First-principles data

- SrPbF4 (space group #166), (0001) plane strained biaxially by -2%: PBE calculated Eg (direct) 5.000 eV
- LiAuS2 (space group C2/c): PBE mh* (harmonic average over directions) 2.091 m0
- Ag6AlSb (space group Pmm2), +2% uniaxial strain along [010]: vdW-DF-C09 calculated band gap 0.00 eV
- ordered Ge0.9Si0.1 (space group #160), (0001) plane strained biaxially by +2.4%: Tersoff (force field) energy relative to the unstrained structure 14.34 meV per atom, avg. in-plane stress (+ = tension) 4.112 GPa
- AuMnSn (space group #216): PBE lattice constant a 6.371 angstrom, ρ 9.520 g/cc, average nearest-neighbor distance 2.759 angstrom [experiment: a = 6.341 Å]
- ordered Sc0.5Al0.25Ga0.25N (space group #8): r2SCAN+D3(BJ)-ATM calculated band gap 1.40 eV
- GaAlPSb (space group R3m): MACE-MPA-0 (machine-learned potential) compression modulus 65 GPa
- Rb2AuMnCl6 (space group #164), at the lattice parameters of Cs2AuMnCl6: PBE magnetic moment 0.40 μ_B/atom
- ordered Ga0.5In1.5O3 (space group #6), uniaxial strain ε = +3% along [100]: PBEsol maximum first-shell O–neighbour separation r_max 2.358 angstrom, average Poisson strain -1.075 %
- LiICl2 (space group #166): LDA (remark: without LO-TO splitting) ω_max(Γ) 445 cm-1
- NaMgAs (space group #129), uniaxial strain ε = -1% along [100]: PBEsol (remark: doubtful) ⟨ε∞⟩ 8.223, long-wavelength refractive index n∞ averaged over polarisation directions 2.868
- AlB3N4 (space group #44), at p = 2 GPa: PBE+D3(BJ) maximum first-shell B–neighbour separation r_max 1.568 angstrom, ΔV/V0 -5.220 %
- AgIn (space group #123): PBE calculated band gap 0.00 eV
- B2PN (space group #115): PBE (remark: without LO-TO splitting) ω_max(Γ) 895 cm-1
- LiRhZn2 (space group #225): PET-OMAD-S (machine-learned potential) E_f -0.38 eV per atom
- Fe9NiPd2 (space group #123): AM05 magnetic moment 2.13 μ_B/atom
- cubic perovskite PTO: GW (G0W0@LDA) calculated Eg (direct) 2.821 eV
- CuWMoAl (space group #216): PBE lowest zone-centre optic mode frequency (negative when imaginary) 158.6 cm-1
- α-calcium hydride, under +4.5% shear between [001] and [100]: PBE calculated band gap 2.97 eV
- ZrNbMn (space group Imma), +1.6% uniaxial strain along [001]: PBE magnetic moment 0.08 μ_B/atom
- GeSi2O6 (space group C222), +1.5% biaxial strain in the (001) plane: PBE maximum first-shell Ge–neighbour separation r_max 1.748 angstrom, out-of-plane strain ε⊥ for the (001) orientation -1.875 %
- WMoN (space group I41md), +2% uniaxial strain along [110], other dimensions held: PET-MAD-S 1.6 (machine-learned potential) energy relative to the unstrained structure 6.655 meV per atom, longitudinal stress in uniaxial tension (+) or compression (−) 8.680 GPa
- TlGaOSe (space group #25): PBEsol mean density of states in a window of roughly ±0.2 eV centred on EF 0.192 states/eV per atom, mean Fermi speed 9.050 10⁵ m/s
- SnSSe, sheet, on the lattice of WSSe: LDA (remark: doubtful) work function Φ 5.57 eV